Task: estimate the PBE result for zinc-blende ZnS (F-43m).
Answer: m_h* (harmonic average over directions) 0.372 mₑ
Experimentally, it has a hole mass of 0.59 m_e (zincblende, 300 K).

Task: estimate the r2SCAN result for NaNCO (R3m) (-0.75% biaxial strain in the (0001) plane).
Answer: m_h* (harmonic average over directions) 2.298 mₑ, strain energy E_s 0.359 meV atom⁻¹ and mean in-plane normal stress in the tension-positive convention -0.351 GPa

Q: What does LDA give for MgZnSSe (P3m1)?
A: The m_h* (harmonic average over directions) is 0.487 mₑ.

Q: What does LDA give for CdSnO3 (R-3) (on the lattice of CdTiO3) (remark: doubtful)?
A: The m_h* (harmonic average over directions) is 2.071 mₑ.

Task: estimate the PBEsol result for NaI (Fm-3m).
Answer: m_h* (harmonic average over directions) 0.730 mₑ, Hill shear modulus 9.37 GPa, Hill Young's modulus E_H 23.87 GPa, C11 37.30 GPa and C12 7.69 GPa
Measurements on it find a shear modulus of 8.59 GPa, a Young's modulus of 22 GPa, a C11 of 30.07 GPa (cubic, single crystal, 300 K) and a C12 of 9 GPa (single crystal).

Q: What does PBEsol give for Sr2ZnP2 (I4/mmm)?
A: The m_h* (harmonic average over directions) is 0.397 mₑ, the C11 is 78.73 GPa, the C12 is 30.25 GPa, the C13 is 7.34 GPa and the C33 is 95.88 GPa.

Q: What does PBE+D3 give for LiI (Fm-3m)?
A: The m_h* (harmonic average over directions) is 0.796 mₑ.

Task: estimate the PBE+D3(BJ) result for zinc silicon nitride (R3m) (+1.5% biaxial strain in the (0001) plane, other dimensions held).
Answer: m_h* (harmonic average over directions) 0.519 mₑ, strain energy E_s 6.171 meV atom⁻¹ and mean in-plane normal stress in the tension-positive convention 6.176 GPa

Task: estimate the LDA (VWN) result for GaBP2 (P3m1) (remark: doubtful: the gap is so narrow that the bands may be inverted).
Answer: m_h* (harmonic average over directions) 0.318 mₑ

Q: What does AM05 give for CuAu-ordered InGaP2 (P-4m2) (+1% biaxial strain in the (001) plane)?
A: The m_h* (harmonic average over directions) is 0.164 mₑ, the strain energy E_s is 1.472 meV atom⁻¹ and the mean in-plane normal stress in the tension-positive convention is 1.068 GPa.

Q: What does r²SCAN+rVV10 give for Sc2InN3 (I4/mmm) (+1.5% biaxial strain in the (001) plane, other dimensions held) (remark: doubtful)?
A: The m_h* (harmonic average over directions) is 0.396 mₑ.

Q: What does GFN1-xTB (tight binding) give for cubic boron arsenide (F-43m)?
A: The m_h* (harmonic average over directions) is 0.200 mₑ.

Task: estimate the WC result for zinc-blende GaAs (F-43m).
Answer: m_h* (harmonic average over directions) 0.057 mₑ
As measured, it has a hole mass of 0.5 m_e (averaged).

Task: estimate the PBEsol result for KNbO2 (P6_3/mmc).
Answer: m_h* (harmonic average over directions) 0.522 mₑ, Hill shear modulus 97.09 GPa, Hill Young's modulus E_H 240.4 GPa, C11 322.0 GPa and C12 106.6 GPa

Task: estimate the GLLB-SC result for cubic barium fluoride (remark: doubtful).
Answer: m_h* (harmonic average over directions) 1.603 mₑ

Q: What does WC give for KO3Br (R3m) (+3.6% biaxial strain in the (0001) plane)?
A: The m_h* (harmonic average over directions) is 2.781 mₑ.

Task: estimate the PBEsol result for MgSnO3 (R-3) (on the lattice of MgTiO3) (remark: doubtful).
Answer: m_h* (harmonic average over directions) 1.673 mₑ

Q: What does PBEsol+D3 give for cesium silver antimony chloride double perovskite (Fm-3m)?
A: The m_h* (harmonic average over directions) is 0.394 mₑ.

Q: What does r2SCAN give for B1 lithium chloride (remark: doubtful)?
A: The m_h* (harmonic average over directions) is 1.170 mₑ.

Task: estimate the PBEsol result for InAlN2 (R3m) (-0.8% biaxial strain in the (0001) plane).
Answer: m_h* (harmonic average over directions) 0.336 mₑ, strain energy E_s 1.843 meV atom⁻¹ and mean in-plane normal stress in the tension-positive convention -2.749 GPa

Task: estimate the LDA result for potassium hydride (Fm-3m).
Answer: m_h* (harmonic average over directions) 0.920 mₑ, Hill shear modulus 12.88 GPa, Hill Young's modulus E_H 31.29 GPa, C11 41.90 GPa, C12 6.48 GPa and C44 10.39 GPa

Q: What does PBE give for BaFBr (P4/nmm) (on the lattice of BaFCl)?
A: The m_h* (harmonic average over directions) is 1.131 mₑ.

Q: What does LDA give for rock salt lithium bromide (Fm-3m)?
A: The m_h* (harmonic average over directions) is 0.993 mₑ.

Q: What does PBEsol give for B2NP (P3m1) (+1.5% biaxial strain in the (0001) plane, other dimensions held)?
A: The m_h* (harmonic average over directions) is 0.328 mₑ, the strain energy E_s is 6.424 meV atom⁻¹ and the mean in-plane normal stress in the tension-positive convention is 7.885 GPa.

Task: estimate the mBJ result for YGaN2 (P3m1) (remark: doubtful).
Answer: m_h* (harmonic average over directions) 2.551 mₑ

Q: What does PBEsol give for wurtzite ZnO (P63mc) (+0.8% biaxial strain in the (0001) plane)?
A: The m_h* (harmonic average over directions) is 0.388 mₑ, the strain energy E_s is 0.927 meV atom⁻¹ and the mean in-plane normal stress in the tension-positive convention is 1.720 GPa.
As measured, unstrained ZnO (wurtzite, P63mc) has a hole mass of 0.59 m_e (single value).

Task: estimate the PBEsol result for ScAlN2 (P-4m2) (+0.75% biaxial strain in the (100) plane).
Answer: m_h* (harmonic average over directions) 1.860 mₑ, strain energy E_s 1.335 meV atom⁻¹ and mean in-plane normal stress in the tension-positive convention 2.467 GPa

Task: estimate the LDA result for ScInN2 (P3m1).
Answer: m_h* (harmonic average over directions) 0.539 mₑ

Task: estimate the RPBE result for c-boron nitride (-2% biaxial strain in the (111) plane).
Answer: m_h* (harmonic average over directions) 0.535 mₑ

Q: What does PW91 give for calcite calcium carbonate (R-3c)?
A: The m_h* (harmonic average over directions) is 2.573 mₑ.

Task: estimate the GLLB-SC result for AlSb (F-43m) (+1.5% uniaxial strain along [111]).
Answer: m_h* (harmonic average over directions) 0.219 mₑ
When unstrained AlSb (F-43m) is measured, the hole mass is 0.4 m_e (mean value).

Q: What does PBEsol give for half-Heusler ScNiSb (F-43m) (+1% biaxial strain in the (111) plane, other dimensions held) (remark: doubtful: the gap is so narrow that the bands may be inverted)?
A: The m_h* (harmonic average over directions) is 0.352 mₑ.